| crystal | space group | case | theory | remark | result | measured |
|---|---|---|---|---|---|---|
| cubic HgF2 | - | - | r2SCAN | - | average volume per atom 14 Å3/atom | volume = 14.17 Å³/atom (diffraction) |
| AgZn3GaS5 | P1 | - | r2SCAN | - | average volume per atom 20 Å3/atom | - |
| Mg2VO4Br | No. 57 | - | r2SCAN | - | calculated minimum direct band gap 3.06 eV | - |
| Ba3Fe2O6 | No. 14 | - | HSE06 | - | calculated E_gap 3.5 eV | - |
| Li4F3 | No. 166 | - | r2SCAN | - | average volume per atom 10 Å3/atom | - |
| BiGa35Se36 | No. 156 | - | HSE06+D3 | - | average volume per atom 24 Å3/atom | - |
| Ca3Rh2Bi3 | No. 63 | - | r2SCAN+rVV10 | - | modulus of rigidity (G) 30 GPa; Young modulus 78 GPa | - |
| Tl2Hg3Te4 | C2/c | - | r2SCAN+rVV10 | - | net magnetization 0.0 μB per atom | - |
| Na2CdGe2Se6 | No. 9 | Li interstitial (Li_i) | r2SCAN+rVV10 | may include the filling of a band | binding energy of a single interstitial Li atom 0.77 eV; voltage on addition of one Li atom 0.77 V | - |
| Bi3FeO7 | No. 20 | - | HSE06 | - | calculated E_gap 0.1 eV | - |
| SrZr(AsO4)2 | No. 12 | ISPIN = 1 | r2SCANh | - | formation energy per atom -2.4 eV atom⁻¹ | - |
| WC-type RuB | - | W in dilute solid solution | r2SCAN | - | E_sol(W) 0.84 eV; W solution enthalpy at saturation 1.24 eV; misfit volume of W 2.8 Å3 | - |
| La7MnTa8O8N16 | P1 | (010) surface | r2SCAN | - | surface energy σ 1.7 J m⁻² | - |
| MnCo3Al4 | No. 139 | - | r2SCAN | - | formation energy per atom -0.4 eV atom⁻¹ | - |
| Mg4ZnO5 | No. 12 | element: O | r2SCAN-L | - | average ¹⁷O isotropic shielding 212 ppm; site-to-site variation in ¹⁷O isotropic magnetic shielding 26 ppm | - |
| ZnMn2S4 | No. 227 | - | r2SCAN | - | modulus of rigidity (G) 17 GPa; Young modulus 47 GPa | - |